Relaxed structures from a DFT study of S on O's site in BaTiO3 (R3m)

They can include metastable forms and reference structures, such as a clean host or a free molecule. Learned potentials proposed many of the starting structures, and made any amorphous part.

A periodic cell (Ba26O77STi26, charge +3, atomic moments summing to 0.8 μB), relaxed in r2SCAN with forces of up to 0.11 eV/Å left:
130
Lattice="-2.8399 11.4772 -4.6628 -8.5196 -1.6396 -9.3255 -5.6797 6.5584 9.3255" pbc="T T T"
O -9.976 4.111 -11.514
O -9.995 9.051 -11.515
Ti -11.397 9.869 -10.532
Ba -8.564 8.206 -9.281
O -8.418 3.227 -9.191
O -10.013 5.74 -9.168
O -11.396 8.192 -9.189
O -12.84 10.714 -9.201
O -9.959 10.674 -9.185
O -7.159 10.669 -9.189
Ti -11.413 6.598 -8.209
Ti -8.579 11.467 -8.214
Ti -8.074 1.72 -8.147
S -10.02 2.28 -7.041
O -8.469 0.011 -6.876
O -6.976 2.453 -6.892
Ba -8.515 5.021 -6.941
O -9.96 7.402 -6.86
O -7.163 7.402 -6.859
O -8.563 9.822 -6.859
Ba -5.737 9.826 -6.939
Ba -11.409 9.855 -6.947
O -12.795 12.329 -6.856
O -11.437 4.863 -6.83
O -5.696 4.9 -6.838
O -10.003 12.32 -6.849
Ti -8.586 8.225 -5.877
Ti -5.574 3.356 -5.794
Ti -11.412 13.132 -5.845
O -9.964 4.041 -4.625
Ba -11.412 6.599 -4.622
Ba -5.723 6.581 -4.616
Ba -14.234 11.505 -4.619
Ba -8.616 11.473 -4.595
Ba -2.87 11.453 -4.586
Ba -8.48 1.625 -4.499
O -5.706 1.613 -4.516
O -7.171 4.111 -4.538
O -4.292 4.103 -4.515
O -8.575 6.521 -4.542
O -12.813 9.039 -4.512
O -10.009 9.038 -4.538
O -7.111 9.066 -4.539
O -4.331 9.052 -4.519
O -11.407 11.456 -4.523
O -5.693 11.526 -4.517
O -15.643 13.971 -4.512
O -12.838 13.951 -4.518
O -9.958 13.965 -4.515
Ti -8.578 4.91 -3.574
Ti -2.837 4.984 -3.514
Ti -11.416 9.847 -3.543
Ti -5.733 9.826 -3.538
Ti -14.238 14.778 -3.537
Ba -11.402 3.282 -2.251
Ba -5.759 3.319 -2.277
Ba -14.239 8.24 -2.299
Ba -8.569 8.205 -2.31
Ba -2.884 8.234 -2.282
Ba -11.412 13.133 -2.285
O -4.313 0.822 -2.213
O -8.564 3.257 -2.197
O -12.789 5.749 -2.206
O -9.995 5.724 -2.248
O -7.133 5.778 -2.216
O -4.36 5.785 -2.214
O -11.388 8.168 -2.21
O -5.734 8.216 -2.221
O -7.2 10.65 -2.191
O -12.849 10.684 -2.198
O -9.976 10.672 -2.199
O -4.266 10.704 -2.189
Ba -5.906 12.932 -2.178
O -14.246 13.085 -2.177
O -8.592 13.08 -2.178
O -12.782 15.594 -2.182
O -2.855 3.228 -2.094
Ti -11.373 6.544 -1.261
Ti -3.088 1.607 -1.181
Ti -5.776 6.606 -1.232
Ti -14.224 11.505 -1.2
Ti -8.61 11.47 -1.194
Ba -3.028 5.065 -0.052
Ba -8.565 4.932 0.032
O -12.764 7.3 0.046
Ba -11.301 9.902 0.014
Ba -5.726 9.854 0.05
O -4.311 2.447 0.13
O -11.376 4.884 0.136
O -5.741 4.898 0.134
O -9.936 7.407 0.133
O -7.155 7.409 0.119
O -4.297 7.441 0.134
O -8.555 9.828 0.138
O -12.793 12.323 0.14
O -10.004 12.311 0.145
O -11.395 14.739 0.144
Ba -8.622 14.745 0.082
O -5.756 14.768 0.143
O -7.119 12.324 0.169
O -1.595 3.033 0.939
Ti -8.56 8.217 1.115
Ti -11.407 13.141 1.134
Ti -5.725 13.143 1.143
Ti -5.77 3.321 1.16
Ba -11.304 6.525 2.409
Ba -5.781 6.608 2.374
Ba -8.527 11.511 2.378
O -7.154 4.114 2.466
O -4.359 4.128 2.507
O -8.545 6.536 2.479
O -4.318 9.039 2.479
O -9.947 9.058 2.488
O -7.103 9.053 2.474
O -5.708 11.469 2.474
O -9.957 13.964 2.479
O -7.158 13.973 2.476
O -8.569 16.385 2.493
Ti -5.716 9.86 3.449
Ti -8.567 4.929 3.471
Ti -8.562 14.787 3.454
Ti -3.186 5.041 3.669
Ba -8.554 8.224 4.719
O -4.366 5.775 4.833
O -5.74 8.191 4.833
O -7.18 10.691 4.82
O -8.561 13.094 4.815
O -7.131 5.787 4.851
Ti -5.857 6.665 5.91
O -7.125 7.431 7.209

A periodic cell (Ba26O77STi26, charge +4), relaxed in r2SCAN with forces of up to 0.18 eV/Å left:
130
Lattice="-2.8399 11.4772 -4.6628 -8.5196 -1.6396 -9.3255 -5.6797 6.5584 9.3255" pbc="T T T"
Ba -11.369 9.81 -13.92
O -9.944 4.113 -11.565
O -10.043 9.148 -11.54
Ti -11.434 9.642 -10.382
O -8.449 3.378 -9.293
Ba -8.537 8.195 -9.31
O -14.186 13.109 -9.253
O -9.989 5.758 -9.214
O -11.391 8.196 -9.244
O -12.819 10.679 -9.232
O -9.971 10.69 -9.238
O -7.147 10.655 -9.225
Ti -7.939 1.943 -8.377
Ti -8.56 11.453 -8.26
Ti -11.37 6.426 -8.152
S -9.732 1.414 -7.236
O -6.989 2.52 -6.958
Ba -8.493 4.984 -6.95
Ba -11.383 9.82 -6.955
Ba -5.711 9.804 -6.975
O -8.693 0.271 -6.861
O -11.312 4.823 -6.921
O -5.658 4.901 -6.874
O -12.806 7.359 -6.873
O -9.935 7.374 -6.897
O -7.137 7.371 -6.904
O -8.543 9.795 -6.903
O -12.761 12.308 -6.89
O -9.973 12.305 -6.88
Ti -8.553 8.202 -5.91
Ti -11.375 13.1 -5.87
Ti -5.534 3.361 -5.816
Ti -11.588 3.332 -5.648
O -9.915 4.024 -4.659
Ba -5.683 6.562 -4.652
Ba -14.205 11.483 -4.668
O -5.692 1.599 -4.559
O -7.129 4.098 -4.568
O -4.262 4.087 -4.55
O -8.54 6.497 -4.577
Ba -11.382 6.564 -4.647
O -12.782 9.018 -4.552
O -9.982 9.015 -4.577
O -7.091 9.007 -4.577
O -4.298 9.025 -4.552
O -11.374 11.441 -4.563
Ba -8.59 11.431 -4.644
O -5.7 11.447 -4.556
O -12.817 13.941 -4.55
Ba -8.456 1.661 -4.458
O -9.923 13.947 -4.546
O -15.618 13.965 -4.544
Ti -8.527 4.908 -3.588
Ti -11.385 9.814 -3.579
Ti -5.705 9.772 -3.576
Ti -14.203 14.757 -3.588
Ti -2.795 4.967 -3.537
Ba -14.216 8.212 -2.366
Ba -11.365 3.266 -2.275
Ba -5.709 3.294 -2.306
O -12.753 5.722 -2.253
O -9.951 5.703 -2.286
O -11.355 8.153 -2.257
Ba -8.535 8.161 -2.338
Ba -2.857 8.191 -2.318
Ba -11.376 13.125 -2.327
O -4.274 0.805 -2.244
O -8.528 3.237 -2.218
O -7.088 5.741 -2.243
O -4.297 5.74 -2.217
O -5.688 8.162 -2.236
O -9.976 10.641 -2.234
O -7.232 10.563 -2.209
O -12.825 10.697 -2.248
O -4.283 10.685 -2.206
Ba -6.055 12.804 -2.232
O -8.608 13.041 -2.201
O -14.233 13.135 -2.228
O -12.759 15.59 -2.22
O -2.822 3.196 -2.133
Ti -11.342 6.517 -1.302
Ti -5.718 6.552 -1.25
Ti -14.184 11.531 -1.282
Ti -3.034 1.582 -1.207
Ti -8.63 11.401 -1.198
Ba -8.534 4.908 0.002
Ba -2.934 4.966 -0.03
O -12.688 7.307 -0.011
Ba -5.73 9.78 0.048
Ba -11.211 9.91 -0.036
Ba -8.579 14.725 0.042
O -4.291 2.412 0.104
O -11.35 4.882 0.097
O -5.687 4.865 0.118
O -9.903 7.385 0.098
O -7.125 7.375 0.101
O -4.244 7.389 0.126
O -8.543 9.81 0.115
O -12.76 12.327 0.091
O -9.981 12.289 0.111
O -7.094 12.302 0.146
O -11.364 14.731 0.101
O -1.411 2.69 0.547
Ti -5.731 3.277 1.114
Ti -8.535 8.152 1.103
Ti -11.392 13.129 1.105
Ti -5.688 13.106 1.106
O -7.107 4.11 2.446
O -4.16 4.067 2.437
Ba -11.312 6.517 2.376
O -8.533 6.531 2.442
Ba -5.733 6.557 2.363
O -7.077 9.023 2.447
O -5.677 11.441 2.435
Ba -8.495 11.492 2.354
O -9.916 13.959 2.436
O -7.12 13.963 2.431
O -9.945 9.037 2.453
O -8.526 16.382 2.454
Ti -8.539 4.898 3.437
Ti -5.689 9.826 3.418
Ti -8.526 14.772 3.411
O -4.294 5.725 4.741
Ba -8.53 8.196 4.684
O -7.093 5.762 4.814
O -5.702 8.153 4.802
O -7.149 10.662 4.788
O -8.532 13.07 4.777
Ti -5.832 6.632 5.891
O -7.095 7.393 7.164

A periodic cell (Ba12O35STi12, charge +4), relaxed in HSE06 with forces of up to 0.16 eV/Å left:
60
Lattice="-5.6797 6.5584 -4.6628 2.8399 8.198 4.6628 5.6797 6.5584 -4.6628" pbc="T T T"
O -2.795 9.832 -6.934
O -1.355 12.379 -6.889
O 1.396 12.369 -6.95
O 2.821 9.775 -6.791
Ti -0.091 13.001 -5.72
O -4.156 9.027 -4.689
Ba -2.702 11.583 -4.742
O 2.788 6.515 -4.569
Ba 5.625 6.594 -4.65
O 1.356 9.007 -4.557
O -1.373 9.086 -4.554
O 0.004 11.521 -4.617
Ba 2.73 11.505 -4.632
O 4.214 13.93 -4.605
O -1.395 13.965 -4.615
O 1.443 13.964 -4.592
O 2.839 16.335 -4.579
O -2.853 6.511 -4.545
Ba 0.091 16.426 -4.492
O 4.32 9.227 -4.041
Ti -0.031 9.73 -3.552
Ti 2.821 14.772 -3.644
Ti -3.014 5.065 -3.491
S 4.567 9.487 -2.498
O -4.13 10.774 -2.354
Ba 2.429 7.885 -2.289
Ba -2.833 8.238 -2.307
O -0.119 8.182 -2.268
Ba 0.009 13.172 -2.321
Ba 5.692 13.201 -2.327
O 4.263 15.566 -2.277
Ba 2.817 18.043 -2.341
O -1.499 5.73 -2.247
O 1.226 5.693 -2.234
O 5.649 8.384 -2.199
O 1.528 10.599 -2.222
O -1.395 10.749 -2.228
O 2.913 12.936 -2.222
O -2.765 13.137 -2.203
O -1.341 15.629 -2.243
O 1.424 15.579 -2.245
Ti -0.188 6.505 -1.291
Ti 5.53 16.346 -1.302
Ti 0.006 16.428 -1.311
Ti -2.684 11.609 -1.242
Ti 2.574 11.556 -1.041
Ba -0.043 9.827 0.009
O 4.305 12.224 0.033
Ba 2.783 14.725 -0.045
O 0.003 5.04 0.051
O 2.873 9.836 0.115
O -1.438 12.32 0.111
O 1.371 12.286 0.07
O 7.056 12.334 0.062
O 1.491 7.454 0.168
Ti 0.563 3.621 0.931
Ti 5.654 13.049 0.988
Ti 2.817 8.263 1.08
Ba 2.79 11.47 2.296
O 1.401 9.074 2.503

A periodic cell (Ba12O35STi12, charge +3, net moment 1 μB), relaxed in HSE06 with forces of up to 0.17 eV/Å left:
60
Lattice="-5.6797 6.5584 -4.6628 2.8399 8.198 4.6628 5.6797 6.5584 -4.6628" pbc="T T T"
Ba -0.095 9.853 -6.963
O 1.462 12.276 -7.017
O -1.349 12.37 -6.978
O 0.139 14.775 -6.969
O 2.85 9.842 -6.926
Ti -0.138 13.278 -5.912
O -2.821 6.56 -4.654
O 2.91 6.693 -4.691
O -4.194 8.969 -4.715
O 1.434 8.993 -4.664
Ba -2.732 11.582 -4.723
Ba 2.617 11.569 -4.729
O -1.354 13.966 -4.708
O 1.495 18.821 -4.708
Ba -0.05 6.531 -4.597
Ba 5.639 6.553 -4.632
O -1.385 9.012 -4.59
O -0.016 11.419 -4.596
O 4.265 13.84 -4.578
O 1.447 13.943 -4.59
O 2.86 16.278 -4.558
Ba 0.048 16.38 -4.539
O 4.159 9.603 -3.749
Ti 2.753 14.76 -3.574
Ti -0.15 9.918 -3.535
Ti -2.988 4.828 -3.393
O 1.453 5.664 -2.377
S 4.252 10.46 -2.423
Ba -0.065 13.114 -2.373
Ba 0 3.28 -2.321
Ba 2.587 8.027 -2.265
Ba -2.766 8.153 -2.296
O -4.042 10.639 -2.334
O -1.349 10.618 -2.296
Ba 5.716 13.21 -2.286
O 1.436 15.541 -2.278
O 4.241 15.536 -2.28
O -1.331 15.59 -2.274
O -1.393 5.696 -2.207
O -0.022 8.055 -2.194
O 1.389 10.649 -2.205
O 2.828 12.995 -2.227
O -2.772 13.087 -2.239
Ti 0.02 16.182 -1.158
Ti 5.395 16.314 -1.184
Ti -0.166 6.543 -1.145
Ti -2.834 11.633 -1.148
Ti 2.509 11.566 -1.075
Ba -0.085 9.79 0.009
O 4.322 12.264 -0.009
O 0.183 4.859 0.064
O 1.486 7.407 0.146
O 2.836 9.85 0.09
O -1.396 12.276 0.072
O 1.371 12.313 0.096
Ti 0.528 3.37 1.096
Ti 2.709 8.335 1.161
Ti 5.55 13.001 1.201
O 5.731 11.541 2.281
O 1.495 9.069 2.389

A periodic cell (Ba12O35STi12, charge +2), relaxed in HSE06:
60
Lattice="-5.6797 6.5584 -4.6628 2.8399 8.198 4.6628 5.6797 6.5584 -4.6628" pbc="T T T"
O 2.798 9.796 -6.883
O -1.312 12.42 -6.864
O 1.402 12.407 -6.899
O -2.785 9.793 -6.846
Ti -0.031 12.911 -5.655
O 4.386 9.03 -4.746
Ba -2.806 11.473 -4.683
Ba 2.813 11.457 -4.671
O 2.865 6.525 -4.576
O -4.174 8.931 -4.578
O 0.008 11.48 -4.599
O -1.393 13.945 -4.567
O 4.225 13.926 -4.554
O 1.43 13.954 -4.585
O 1.403 18.862 -4.569
O -2.824 6.506 -4.537
O -1.363 9.03 -4.53
O 1.386 9.052 -4.517
O 2.851 16.312 -4.545
Ba 0.109 16.399 -4.438
Ti 2.865 14.746 -3.603
Ti -2.98 4.997 -3.516
Ti -0.018 9.68 -3.487
Ba 2.731 8.082 -2.351
Ba 5.74 13.181 -2.35
O 1.387 5.783 -2.258
Ba -2.83 8.214 -2.3
O -0.04 8.191 -2.254
O -4.105 10.715 -2.334
Ba -0.048 13.134 -2.284
Ba 2.842 17.996 -2.322
O -1.39 5.752 -2.233
O 5.191 9.004 -2.187
S 4.428 10.502 -2.188
O -1.418 10.703 -2.223
O 1.348 10.655 -2.166
O 2.913 12.884 -2.206
O -2.808 13.128 -2.232
O 1.433 15.535 -2.197
O -1.345 15.603 -2.216
O 4.285 15.557 -2.234
Ti -0.022 6.481 -1.292
Ti -2.855 11.491 -1.325
Ti 5.694 16.389 -1.306
Ti 0.02 16.371 -1.245
Ti 2.516 11.493 -1.062
O 0.084 4.927 -0.061
Ba -0.076 9.809 0.026
Ba 2.856 14.729 -0.031
Ba 8.484 14.708 -0.023
O 1.494 7.401 0.087
O 2.817 9.809 0.121
O -1.39 12.347 0.148
O 1.372 12.295 0.114
O 4.3 12.335 0.179
Ti 0.105 3.282 0.75
Ti 2.827 8.188 1.043
Ti 5.67 13.106 1.03
Ba 2.846 11.456 2.243
O 1.379 9.027 2.39

A periodic cell (Ba12O35STi12, charge +1, net moment 1 μB), relaxed in HSE06 with forces of up to 0.14 eV/Å left:
60
Lattice="-5.6797 6.5584 -4.6628 2.8399 8.198 4.6628 5.6797 6.5584 -4.6628" pbc="T T T"
Ba -0.025 9.853 -6.985
O -2.799 9.792 -6.896
O 2.842 9.788 -6.868
O -1.362 12.326 -6.89
O 1.431 12.294 -6.923
O 0.045 14.719 -6.947
Ti -0.112 13.194 -5.894
Ti 2.748 8.278 -5.849
O 4.395 8.942 -4.665
Ba 2.764 11.511 -4.704
O -2.836 6.515 -4.557
Ba -0.012 6.605 -4.639
O -4.155 8.967 -4.63
O 1.483 9.026 -4.565
O 0.01 11.432 -4.556
O -1.38 13.951 -4.641
O 1.389 18.838 -4.605
O 2.86 6.503 -4.547
O -1.338 9.038 -4.547
O 4.246 13.922 -4.514
O 1.477 13.955 -4.55
O 2.863 16.333 -4.534
Ba 0.093 16.363 -4.547
Ti 5.791 9.694 -3.752
Ti 2.833 14.736 -3.576
Ti -2.996 5.007 -3.522
Ti -0.088 9.91 -3.538
Ba -0.087 13.161 -2.355
Ba 2.741 8.119 -2.335
Ba -2.818 8.192 -2.313
O -4.116 10.622 -2.264
O -1.402 10.653 -2.254
Ba 5.738 13.237 -2.318
O -1.347 15.596 -2.261
O 1.391 5.746 -2.201
O -1.389 5.757 -2.195
O 0.002 8.136 -2.2
O 1.342 10.72 -2.161
S 4.308 10.663 -2.225
O -2.817 13.057 -2.244
O 2.795 13.075 -2.176
O 1.426 15.577 -2.218
O 4.321 15.591 -2.196
Ti -0.03 6.547 -1.259
Ti -2.893 11.476 -1.275
Ti 0.003 16.391 -1.282
Ti 2.499 11.612 -1.076
Ba 2.842 4.949 -0.011
Ba -0.085 9.829 0.042
Ba 8.48 14.705 -0.033
O 0.034 4.818 0.112
O 1.484 7.4 0.103
O 2.837 9.837 0.072
O -1.389 12.319 0.121
O 1.366 12.319 0.158
O 4.254 12.363 0.18
Ti 2.741 8.286 1.095
Ti 5.634 13.097 1.054
O 1.475 9 2.344
Ba 2.819 11.488 2.317

A periodic cell (Ba12O35STi12), relaxed in HSE06 with forces of up to 0.14 eV/Å left:
60
Lattice="-5.6797 6.5584 -4.6628 2.8399 8.198 4.6628 5.6797 6.5584 -4.6628" pbc="T T T"
O 1.47 12.271 -6.96
O 0.11 14.656 -6.97
Ba -0.052 9.823 -6.946
O -1.349 12.325 -6.922
Ti -0.104 13.212 -5.889
Ti 2.727 8.153 -5.733
O 4.421 8.996 -4.697
Ba -2.821 11.504 -4.657
Ba 2.779 11.48 -4.687
O -1.359 13.956 -4.677
O 2.844 16.466 -4.65
O -2.818 6.603 -4.641
Ba -0.032 6.564 -4.618
O 2.878 6.623 -4.641
O -4.136 9.008 -4.643
O -1.329 9.036 -4.564
O 1.524 9.017 -4.606
O 0.038 11.423 -4.556
O 4.259 13.925 -4.551
O 1.478 13.962 -4.57
Ba 2.802 21.261 -4.642
Ba 0.022 16.34 -4.531
Ti 5.788 9.797 -3.768
Ti -0.129 9.928 -3.485
Ti 2.794 14.602 -3.451
Ti -2.992 4.836 -3.422
O -2.822 3.318 -2.307
O 2.868 3.361 -2.324
O 1.443 5.772 -2.272
Ba 2.771 8.141 -2.3
Ba -2.84 8.177 -2.287
O -1.381 10.647 -2.299
O -4.116 10.666 -2.309
S 4.301 10.675 -2.259
Ba -0.074 13.108 -2.311
O -2.802 13.171 -2.322
O 2.769 13.225 -2.261
Ba 5.693 13.191 -2.284
O -1.34 15.617 -2.257
O 1.438 15.633 -2.262
O -1.362 5.775 -2.222
O 0.02 8.145 -2.213
O 1.357 10.701 -2.164
O 4.315 15.629 -2.231
Ti -0.045 6.56 -1.242
Ti -0.004 16.242 -1.154
Ti -2.972 11.387 -1.12
Ti 2.548 11.416 -0.984
O 0.121 4.849 -0.016
O 7.101 12.304 -0.006
O 1.477 7.397 0.087
Ba -0.111 9.787 0.073
O 2.755 9.912 0.103
O -1.374 12.336 0.079
O 1.396 12.372 0.096
O 4.263 12.4 0.15
Ti 2.704 8.145 1.236
Ti 5.576 13.024 1.205
O 1.479 8.995 2.338
Ba 2.811 11.457 2.332

A periodic cell (Ba12O35STi12, charge +3, net moment 1 μB), relaxed in DD-RSH-CAM with forces of up to 0.12 eV/Å left:
60
Lattice="-5.6797 6.5584 -4.6628 2.8399 8.198 4.6628 5.6797 6.5584 -4.6628" pbc="T T T"
Ba -0.105 9.857 -6.968
O 1.467 12.272 -7.02
O -1.336 12.389 -6.978
O 0.16 14.778 -6.975
O 2.83 9.836 -6.932
Ti -0.124 13.298 -5.922
O -2.826 6.56 -4.654
O 2.903 6.704 -4.71
O -4.185 8.974 -4.71
O 1.435 8.987 -4.67
Ba -2.727 11.592 -4.733
Ba 2.607 11.561 -4.739
O -1.343 13.974 -4.726
O 1.497 18.817 -4.723
Ba -0.057 6.526 -4.591
Ba 5.638 6.548 -4.639
O -1.385 9.008 -4.588
O -0.015 11.403 -4.59
O 4.266 13.826 -4.573
O 1.455 13.934 -4.587
O 2.858 16.264 -4.549
Ba 0.06 16.377 -4.519
O 4.176 9.637 -3.71
Ti 2.754 14.759 -3.568
Ti -0.155 9.919 -3.538
Ti -3.003 4.82 -3.403
O 1.466 5.664 -2.383
S 4.27 10.492 -2.409
Ba -0.069 13.119 -2.382
Ba -0.001 3.281 -2.319
Ba 2.581 8.023 -2.276
Ba -2.759 8.151 -2.291
O -4.032 10.638 -2.342
O -1.348 10.617 -2.303
Ba 5.724 13.219 -2.283
O 1.426 15.539 -2.276
O 4.228 15.528 -2.282
O -1.331 15.6 -2.266
O -1.392 5.687 -2.195
O -0.022 8.034 -2.181
O 1.383 10.644 -2.204
O 2.809 12.986 -2.216
O -2.771 13.081 -2.239
Ti -2.833 11.633 -1.162
Ti 5.38 16.315 -1.2
Ti -0.17 6.529 -1.137
Ti 2.486 11.564 -1.069
Ti 0.022 16.178 -1.146
Ba -0.094 9.787 0.006
O 4.319 12.272 0.002
O 0.202 4.855 0.067
O 1.499 7.418 0.146
O 2.827 9.852 0.093
O -1.404 12.272 0.067
O 1.356 12.31 0.105
Ti 0.543 3.37 1.105
Ti 2.71 8.342 1.16
Ti 5.546 13.001 1.197
O 5.733 11.553 2.272
O 1.494 9.06 2.375

A periodic cell (Ba12O35STi12, charge +2), relaxed in DD-RSH-CAM:
60
Lattice="-5.6797 6.5584 -4.6628 2.8399 8.198 4.6628 5.6797 6.5584 -4.6628" pbc="T T T"
O 2.797 9.786 -6.881
O -1.298 12.423 -6.852
O 1.405 12.394 -6.889
O -2.782 9.786 -6.845
Ti -0.021 12.899 -5.645
O 4.392 9.036 -4.754
Ba -2.804 11.472 -4.688
Ba 2.812 11.456 -4.675
O 2.87 6.523 -4.575
O -4.18 8.942 -4.584
O 0.008 11.476 -4.591
O -1.391 13.947 -4.567
O 1.429 13.95 -4.581
O 1.401 18.866 -4.568
O -2.831 6.501 -4.532
O -1.363 9.028 -4.522
O 1.38 9.05 -4.507
O 4.213 13.926 -4.549
O 2.844 16.303 -4.542
Ba 0.107 16.401 -4.441
Ti 2.86 14.75 -3.603
Ti -2.974 4.995 -3.516
Ti -0.016 9.675 -3.483
Ba 2.739 8.08 -2.351
Ba 5.736 13.185 -2.354
O 1.386 5.791 -2.261
Ba -2.828 8.212 -2.305
O -0.042 8.187 -2.253
O -4.098 10.726 -2.331
Ba -0.052 13.137 -2.28
Ba 2.838 17.991 -2.321
O -1.384 5.755 -2.234
O 5.19 9.038 -2.209
S 4.426 10.521 -2.204
O 1.335 10.649 -2.159
O -1.427 10.703 -2.216
O 2.898 12.871 -2.195
O -2.807 13.13 -2.235
O 1.427 15.537 -2.195
O -1.339 15.608 -2.215
O 4.29 15.558 -2.231
Ti -0.019 6.476 -1.298
Ti -2.854 11.499 -1.33
Ti 5.704 16.385 -1.31
Ti 0.019 16.375 -1.243
Ti 2.503 11.482 -1.064
O 0.086 4.929 -0.075
Ba -0.083 9.802 0.026
Ba 2.855 14.723 -0.037
Ba 8.486 14.706 -0.026
O 1.505 7.404 0.09
O 2.816 9.805 0.121
O 1.364 12.289 0.118
O 4.312 12.342 0.19
O -1.386 12.351 0.156
Ti 0.101 3.292 0.734
Ti 2.833 8.184 1.04
Ti 5.674 13.108 1.028
Ba 2.851 11.454 2.236
O 1.378 9.028 2.388

A periodic cell (Ba12O35STi12, charge +1, net moment 1 μB), relaxed in DD-RSH-CAM with forces of up to 0.15 eV/Å left:
60
Lattice="-5.6797 6.5584 -4.6628 2.8399 8.198 4.6628 5.6797 6.5584 -4.6628" pbc="T T T"
Ba -0.023 9.852 -6.986
O 0.049 14.711 -6.953
O -2.799 9.788 -6.895
O 2.839 9.782 -6.863
O -1.356 12.33 -6.887
O 1.43 12.295 -6.924
Ti 2.755 8.277 -5.853
Ti -0.106 13.195 -5.906
O 4.402 8.939 -4.668
Ba 2.761 11.513 -4.713
O -2.84 6.51 -4.555
Ba -0.01 6.608 -4.642
O -4.157 8.964 -4.636
O 1.482 9.029 -4.562
O 0.009 11.428 -4.552
O -1.382 13.958 -4.645
O 2.859 6.496 -4.543
O -1.333 9.044 -4.541
O 4.239 13.922 -4.505
O 1.481 13.96 -4.547
O 2.864 16.325 -4.528
Ba 0.099 16.363 -4.547
Ti 5.794 9.685 -3.759
Ti 2.831 14.737 -3.575
Ti -2.993 5.007 -3.53
Ti -0.083 9.913 -3.54
Ba -0.091 13.165 -2.363
Ba 2.739 8.111 -2.339
Ba -2.814 8.192 -2.317
O -4.108 10.623 -2.259
O -1.405 10.655 -2.252
Ba 5.743 13.242 -2.32
O -1.344 15.601 -2.263
O -1.386 5.761 -2.19
O 1.386 5.751 -2.195
O 0.001 8.129 -2.193
O 1.336 10.727 -2.155
S 4.307 10.664 -2.229
O -2.818 13.049 -2.241
O 2.782 13.072 -2.167
O 1.419 15.582 -2.216
O 4.327 15.594 -2.189
Ti -0.029 6.547 -1.26
Ti -2.886 11.474 -1.281
Ti -0.002 16.394 -1.283
Ti 2.487 11.616 -1.077
Ba 2.845 4.951 -0.014
Ba -0.088 9.826 0.042
Ba 8.479 14.7 -0.04
O 0.036 4.803 0.114
O 1.488 7.404 0.107
O 2.825 9.838 0.074
O -1.386 12.323 0.125
O 7.064 12.281 0.061
O 1.359 12.321 0.158
O 4.258 12.367 0.187
Ti 2.745 8.291 1.085
Ti 5.636 13.095 1.052
O 1.473 8.999 2.344
Ba 2.818 11.49 2.312

A periodic cell (Ba12O35STi12), relaxed in DD-RSH-CAM with forces of up to 0.14 eV/Å left:
60
Lattice="-5.6797 6.5584 -4.6628 2.8399 8.198 4.6628 5.6797 6.5584 -4.6628" pbc="T T T"
O 1.473 12.272 -6.961
O 0.111 14.651 -6.968
Ba -0.047 9.823 -6.944
O -1.342 12.329 -6.921
Ti -0.103 13.215 -5.895
Ti 2.723 8.153 -5.733
O 4.427 8.999 -4.702
Ba -2.814 11.508 -4.663
Ba 2.774 11.478 -4.693
O -1.353 13.957 -4.679
O 2.84 16.472 -4.655
O -2.817 6.603 -4.645
Ba -0.026 6.566 -4.621
O 2.881 6.627 -4.641
O -4.139 9.012 -4.647
O -1.326 9.037 -4.562
O 1.532 9.018 -4.608
O 1.477 13.963 -4.566
O 0.035 11.412 -4.548
O 4.241 13.93 -4.54
Ba 0.024 16.34 -4.535
Ti 5.789 9.795 -3.78
Ti -0.134 9.925 -3.483
Ti -2.993 4.833 -3.424
Ti 2.789 14.596 -3.447
O -2.824 3.319 -2.307
O 2.873 3.363 -2.33
O 1.439 5.776 -2.271
Ba 2.772 8.136 -2.298
Ba -2.837 8.177 -2.294
O -1.382 10.648 -2.297
O -4.114 10.67 -2.312
S 4.304 10.664 -2.25
Ba -0.079 13.107 -2.315
O -2.803 13.176 -2.327
O 2.756 13.228 -2.26
Ba 5.697 13.198 -2.281
O -1.333 15.619 -2.256
O 1.425 15.635 -2.254
O -1.353 5.778 -2.214
O 0.018 8.139 -2.204
O 1.344 10.701 -2.156
O 4.317 15.629 -2.227
Ti -0.029 6.552 -1.246
Ti -2.973 11.382 -1.127
Ti -0.013 16.241 -1.148
Ti 2.528 11.415 -0.98
O 0.126 4.843 -0.02
O 7.102 12.305 -0.006
Ba 8.484 14.709 0.018
O 1.478 7.398 0.094
Ba -0.113 9.781 0.079
O 2.75 9.913 0.1
O -1.373 12.339 0.084
O 1.388 12.372 0.1
O 4.273 12.406 0.159
Ti 2.7 8.146 1.232
Ti 5.587 13.02 1.201
O 1.48 8.994 2.334
Ba 2.816 11.452 2.322

A periodic cell (Ba12O35STi12, charge +4), relaxed in HSE06 with forces of up to 0.14 eV/Å left:
60
Lattice="-5.6797 6.5584 -4.6628 2.8399 8.198 4.6628 5.6797 6.5584 -4.6628" pbc="T T T"
O -2.796 9.834 -6.935
O -1.359 12.379 -6.889
O 1.388 12.359 -6.94
O 2.813 9.792 -6.795
O 0.013 14.883 -6.84
Ti -0.064 12.981 -5.754
Ba 5.627 6.597 -4.659
O -4.168 9.043 -4.694
Ba -2.706 11.58 -4.744
O 2.773 6.518 -4.562
O 1.346 9.02 -4.55
O -1.388 9.086 -4.558
O -0.003 11.522 -4.616
Ba 2.738 11.5 -4.623
O 4.216 13.938 -4.606
O -1.408 13.983 -4.613
O 1.442 13.953 -4.579
O 2.838 16.336 -4.583
O -2.863 6.509 -4.538
Ba 0.109 16.434 -4.486
O 4.344 9.215 -4.004
Ti 2.829 14.766 -3.652
Ti -0.044 9.737 -3.559
Ti -3.005 5.053 -3.495
S 4.61 9.428 -2.454
O -4.135 10.783 -2.356
O -1.502 5.731 -2.253
Ba 2.41 7.894 -2.31
Ba -2.838 8.241 -2.31
O -0.128 8.192 -2.271
Ba 0.011 13.173 -2.322
Ba 5.703 13.213 -2.326
O 4.251 15.565 -2.282
Ba 2.82 18.03 -2.344
O 1.219 5.692 -2.227
O 1.535 10.602 -2.222
O -1.393 10.751 -2.228
O 2.92 12.938 -2.22
O -2.765 13.144 -2.207
O -1.349 15.634 -2.242
O 1.415 15.582 -2.237
Ti -0.191 6.508 -1.299
Ti 5.526 16.348 -1.308
Ti 0.009 16.427 -1.311
Ti -2.683 11.609 -1.248
Ti 2.583 11.554 -1.042
Ba -0.036 9.826 0.012
O 4.307 12.227 0.034
Ba 2.775 14.731 -0.047
O -0.027 5.051 0.056
O 2.876 9.844 0.11
O -1.44 12.319 0.112
O 1.371 12.29 0.066
O 7.059 12.342 0.062
O 1.492 7.457 0.165
Ti 0.549 3.632 0.921
Ti 2.864 8.241 1.043
Ti 5.653 13.05 0.986
Ba 2.787 11.461 2.289
O 1.372 9.1 2.535
